Relaxed structures from a DFT study of Ni on Hf's site in HfS2 (P-3m1)

They can include metastable forms and reference structures, such as a clean host or a free molecule. Learned potentials proposed many of the starting structures, and made any amorphous part.

A periodic cell (Hf17NiS36, charge -1, atomic moments summing to 0.9 μB), relaxed in r2SCAN+rVV10:
54
Lattice="10.8913 0 0 5.4457 9.4321 0 0 0 11.7602" pbc="T T T"
Hf 12.657 3.089 0.013
Hf 10.909 6.296 0.041
Ni 16.334 9.431 0
Hf 7.266 6.323 0.082
Hf 9.021 9.394 0.093
S 10.863 1.948 1.325
S 14.659 8.479 1.313
S 3.63 2.111 1.441
S 7.262 2.093 1.382
S 5.426 5.216 1.432
S 9.097 5.189 1.434
S 12.723 5.236 1.429
S 10.949 8.399 1.431
S 7.258 8.376 1.478
S 9.076 1.048 4.448
S 7.254 4.191 4.449
S 10.888 4.182 4.445
S 9.072 7.334 4.448
S 12.71 7.338 4.448
S 1.816 1.049 4.455
S 5.44 1.054 4.453
S 3.638 4.186 4.451
S 5.445 7.33 4.452
Hf 7.259 0.006 5.879
Hf 1.817 3.145 5.881
Hf 5.446 3.145 5.891
Hf 9.068 3.141 5.878
Hf 3.632 6.281 5.881
Hf 7.26 6.284 5.883
Hf 10.889 6.283 5.871
Hf 5.444 9.428 5.88
Hf 9.074 9.427 5.883
S 3.628 2.091 7.317
S 7.259 2.095 7.318
S 10.888 2.097 7.304
S 5.445 5.241 7.321
S 9.077 5.237 7.309
S 12.701 5.242 7.309
S 7.26 8.379 7.312
S 10.894 8.376 7.307
S 14.516 8.378 7.305
S 5.386 1.026 10.328
S 9.077 1.051 10.283
S 3.61 4.193 10.331
S 7.236 4.238 10.327
S 10.906 4.211 10.325
S 12.701 7.315 10.317
S 1.675 0.949 10.448
S 9.072 7.333 10.376
S 5.471 7.479 10.436
Hf 7.313 0.031 11.667
Hf 5.422 3.13 11.718
Hf 9.069 3.106 11.678
Hf 3.675 6.341 11.746
